First-principles data

r²SCAN predicts that rhombohedral CuAl (#166) has a formation energy of -0.12 eV/atom. In experiments on CuAl (η2, C2/m), the formation enthalpy is -39.9 kJ/mol, or -0.207 eV/atom.

MACE-MPA-0 (machine-learned potential) gives cubic ordered AlAs0.5Sb0.5 (#216) a formation energy of -0.29 eV/atom.

GGA-PBE gives rhombohedral GaInO3 (#155) (-2.25% biaxial strain in the (10-10) plane, other dimensions held) an εs of 14.0.

CHGNet 0.3.0+D3(BJ) (machine-learned potential) predicts that trigonal SnO2 (#152) (+1% biaxial strain in the (10-10) plane, other dimensions held) has an energy difference ΔE with respect to the unstrained lattice of 0.884 meV per atom and a half-trace of the in-plane stress tensor (compression negative) of 0.759 GPa.

LDA predicts that trigonal TiZrHfTe6 (#156) (+0.75% biaxial strain in the (0001) plane) has an electronic density of states near the Fermi level (within about 0.2 eV) of 0.388 states/eV per atom.

LDA predicts that monoclinic Al5NiTi2 (#3) (remark: doubtful: it includes the strain energy of another functional's geometry) has a formation energy of -0.24 eV/atom.

PBE+D3(BJ) gives trigonal PtTiS2Se2 (#156) (on the lattice of SnPtS2Se2) (remark: doubtful) an electronic density of states near the Fermi level (within about 0.2 eV) of 0.330 states/eV per atom.

LDA predicts that hexagonal ordered W0.5Mo0.5Se2 (#187) has a calculated band-gap energy of 0.76 eV. In the lab, W0.5Mo0.5Se2 (monolayer, P63/mmc) shows an optical gap of 1.57 eV (monolayer, 300 K, photoluminescence).